Simulation summary

* monoclinic CaLaRhPd (space group No. 5): BEEF-vdW electronic DOS in a window of about ±0.4 eV centered on the Fermi energy 0.417 states/eV per atom
* SnPbGeTe3 (space group Cc): SevenNet-l3i5 (machine-learned potential) incompressibility 30 GPa
* K2CuBr (space group Cmcm): SG4 (remark: without LO-TO splitting) highest-frequency Γ mode without LO–TO splitting 242 cm-1
* Ga7As6Bi (space group I-4m2): GFN1-xTB (tight binding) mean atomic volume 26 Å^3/atom
* HfNb2WN4 (space group Pmm2): SevenNet-0 (machine-learned potential) (remark: without LO-TO splitting) highest-frequency Γ mode without LO–TO splitting 550 cm-1
* orthorhombic Ti₃Zn₂In (space group No. 65): WC net magnetic moment μ 0.0 μB per atom
* tetragonal CdHgZn₂Te₄ (space group No. 111): HSE mean atomic volume 32 Å^3/atom
* cubic K₃SH (space group No. 221): PET-OMat-S (machine-learned potential) incompressibility 16 GPa
* monoclinic GeBiTe₂Se (space group No. 5), -1% biaxial strain in the (001) plane: r2SCAN+D3(BJ) mean atomic volume 32 Å^3/atom
* tetragonal FrCsAt₂ (space group No. 123): GGA-PBEsol C33 22.15 GPa, C44 6.91 GPa, Poisson's ratio (Hill) 0.248, polycrystalline longitudinal elastic wave velocity vl 1.829 km s⁻¹, transverse acoustic velocity vT in polycrystalline form 1.059 km s⁻¹, elastic-constant Debye temperature TD 94.88 K
* orthorhombic Ti₃Ir₂CuGa₂Al (space group No. 38): r²SCAN electronic DOS in a window of about ±0.2 eV centered on the Fermi energy 0.395 states/eV per atom
* SrYAu2Zn2 (space group P-3m1): GGA-PBEsol formation energy per atom -0.6 eV atom⁻¹
* orthorhombic tellurium dioxide (space group No. 41): HSE06+D3(BJ) (remark: doubtful) computed smallest direct gap 1.488 eV; vs measured: TeO2 (alpha-TeO2 (paratellurite), P41212): smallest direct gap 3.79 eV (powder, diffuse reflectance spectroscopy)
* tetragonal Rh₄NiIrAl₆ (space group No. 139): HSE electronic DOS in a window of about ±0.4 eV centered on the Fermi energy 0.260 states/eV per atom, G_VRH 102.0 GPa, VRH Young's modulus 264.1 GPa, C11 371.9 GPa, C12 124.9 GPa, C13 145.4 GPa
* monoclinic CsKCdO₂ (space group No. 12): HSE (remark: without LO-TO splitting) highest-frequency Γ mode without LO–TO splitting 444 cm-1
* tetragonal ScAu₂Sn (space group No. 123): PET-OMat-S (machine-learned potential) (remark: without LO-TO splitting) highest-frequency Γ mode without LO–TO splitting 180 cm-1
* tetragonal Hf₅W (space group No. 123): GGA-PBEsol formation energy per atom 0.1 eV atom⁻¹
* rhombohedral CdHgSeTe (space group No. 160), +3% biaxial strain in the (0001) plane: DFT-LDA frequency of the lowest Γ-point optical mode (negative values denote imaginary frequencies) 20.91 cm-1
* cubic Hf₃TiRh₄P₄ (space group No. 215): HSE theoretical density 9.208 g cm⁻³, average nearest-neighbor distance 2.517 Å, unit-cell edge length a 5.865 Å, mean P-site bond distance (CN = 4) 2.540 Å
* monoclinic KTlS₅ (space group No. 8): DFT-LDA incompressibility 20 GPa
* orthorhombic Zr₂ZnN (space group No. 63): HSE mean atomic volume 16 Å^3/atom
* tetragonal Hf₂Ge (space group No. 140), +0.5% uniaxial strain along [110]: DFT-LDA mean atomic volume 18 Å^3/atom
* NaClF2 (space group P63/mmc): GGA-PBEsol formation energy per atom -1.6 eV atom⁻¹
* Na2CuAg3Cl6 (space group C2), -2.4% biaxial strain in the (100) plane: GGA-PBEsol (remark: doubtful) mean electronic dielectric constant ε∞ 3.583, static refractive index n(0) averaged over directions 1.893
* rhombohedral CdMn₂SnO₆ (space group No. 146): GGA-PBEsol frequency of the lowest Γ-point optical mode (negative values denote imaginary frequencies) 111.6 cm-1
* tetragonal BeZnTe₂ (space group No. 122): HISS incompressibility 57 GPa
* tetragonal BaLuF₅ (space group No. 123): PET-MAD-S 1.6 (machine-learned potential) incompressibility 96 GPa
* Ge7S5SeTe (space group R3m): DFT-LDA computed band gap Eg 0.2 eV
* BeAl2Se4 (space group I-4): GGA-PBEsol static relative permittivity 9
* tetragonal LaSi₂Al₂ (space group No. 139), on the lattice of LaGa2Al2: HSE computed band gap Eg 0.0 eV
* Au2Al2Se3Te (space group C2), at 4 GPa: r²SCAN static relative permittivity 14
* tetragonal SrAuLiSi₂ (space group No. 119): HSE12s+SOC electronic DOS in a window of about ±0.2 eV centered on the Fermi energy 0.293 states/eV per atom